DFT results

Task: estimate the r²SCAN result for Gd3Sc2Ga3O12 garnet.
Answer: bulk modulus 163 GPa

Task: estimate the r²SCAN result for Cu2InAlS4 (I-4).
Answer: bulk modulus 80 GPa

Task: estimate the r²SCAN result for NaSrCu (Cmcm, No. 63).
Answer: bulk modulus 15 GPa

Task: estimate the r²SCAN result for SrZn2O3 (Cmc21).
Answer: bulk modulus 113 GPa

Q: What does r²SCAN give for Ba2Zn2Sb2O (P63/mmc, No. 194)?
A: The bulk modulus is 50 GPa.

Q: What does r²SCAN give for Sr2EuSbO6 (P21/c)?
A: The bulk modulus is 138 GPa.

Task: estimate the r²SCAN result for Li3MoO4 (I-42m).
Answer: bulk modulus 100 GPa

Task: estimate the r²SCAN result for Zn4In2O7 (P63/mmc).
Answer: bulk modulus 151 GPa

Task: estimate the r²SCAN result for Ca5Zr3F22 (P21212, No. 18).
Answer: bulk modulus 92 GPa

Q: What does r²SCAN give for Sc2In4O9 (P-3c1)?
A: The bulk modulus is 181 GPa.

Q: What does r²SCAN give for ScRu4Sn3 (Im-3m, No. 229)?
A: The bulk modulus is 196 GPa.

Q: What does r2SCAN+U give for spinel cobalt(II) chromite?
A: The bulk modulus is 198 GPa.
Experiment gives CoCr2O4 (Fd-3m) a bulk modulus of 209 GPa (powder, synchrotron XRD in diamond anvil cell).

Q: What does r²SCAN give for Bi4MgO9 (P2/c)?
A: The bulk modulus is 91 GPa.

Q: What does r2SCAN+U give for monoclinic perovskite bismuth manganese trioxide (C2/c, No. 15)?
A: The bulk modulus is 105 GPa.

Q: What does r²SCAN give for CdZn2Se3 (Cc)?
A: The bulk modulus is 60 GPa.

Task: estimate the r2SCAN+rVV10 result for CaHg3 (P63/mmc, No. 194).
Answer: bulk modulus 50 GPa

Task: estimate the r²SCAN result for ordered V5Ge1.5Si1.5 (Fmm2, No. 42).
Answer: bulk modulus 156 GPa

Q: What does r²SCAN give for Ta3Ir4Al (P4/mmm, No. 123)?
A: The bulk modulus is 286 GPa.

Q: What does r²SCAN give for Sm2Pd2In (P4/mbm, No. 127)?
A: The bulk modulus is 88 GPa.

Q: What does r²SCAN give for Ce2BiN (P4/nmm, No. 129)?
A: The bulk modulus is 58 GPa.

Q: What does r²SCAN give for Pd3Bi2S2 (I213, No. 199)?
A: The bulk modulus is 72 GPa.

Q: What does r2SCAN+U give for Ca2Fe7O11 (C2/m, No. 12)?
A: The bulk modulus is 167 GPa.

Q: What does r²SCAN give for ScHf3N (Pmn21, No. 31)?
A: The bulk modulus is 120 GPa.

Task: estimate the r2SCAN+U+rVV10 result for Ba2TiOF6 (C2/m, No. 12).
Answer: bulk modulus 62 GPa